Simulation summary

rock-salt SrSe, +2.4% uniaxial strain along [001] by SevenNet-0 (machine-learned potential) => average volume per atom 32 Å³ per atom [experimental value: unstrained SrSe (Fm-3m): volume 30.23 Å³/atom (diffraction)]
monoclinic CdIn<sub>2</sub>Se<sub>4</sub> [C2] by MACE-MPA-0 (machine-learned potential) => average volume per atom 31 Å³ per atom
trigonal SnPb<sub>2</sub>Si<sub>3</sub>Ge<sub>6</sub> [P31m], -1.6% biaxial strain in the (0001) plane by PBEsol => average volume per atom 25 Å³ per atom
L11 PtCu [R-3m] by PBEsol => average volume per atom 13 Å³ per atom
orthorhombic OsPAs [Pmn2<sub>1</sub>], at 2 GPa by PBE => average volume per atom 16 Å³ per atom
diamond cubic Si [Fd-3m] by PBE => average volume per atom 20 Å³ per atom [experimental value: volume 20.02 Å³/atom (300 K, diffraction)]
orthorhombic Mg<sub>2</sub>HgZnO<sub>4</sub> [Amm2] by PBE => average volume per atom 14 Å³ per atom
monoclinic SnSiO<sub>4</sub> [Pc], +3% biaxial strain in the (001) plane by PBEsol => average volume per atom 18 Å³ per atom
3C-SiC [F-43m], +1.5% biaxial strain in the (110) plane by PBE+D4 => average volume per atom 11 Å³ per atom [experimental value: unstrained SiC (F-43m): volume 10.35 Å³/atom (diffraction)]
tetragonal SrZrO<sub>3</sub> [P4/mbm] by r2SCAN => average volume per atom 14 Å³ per atom [experimental value: SrZrO3 (Pnma): volume 13.79 Å³/atom (diffraction)]
TiSe [Pm-3m] by PBEsol => average volume per atom 16 Å³ per atom [experimental value: TiSe (P63/mmc): volume 17.06 Å³/atom (diffraction)]
PdNi3Ge4 [Pm], -1% uniaxial strain along [100] by SevenNet-0 (machine-learned potential) => average volume per atom 14 Å³ per atom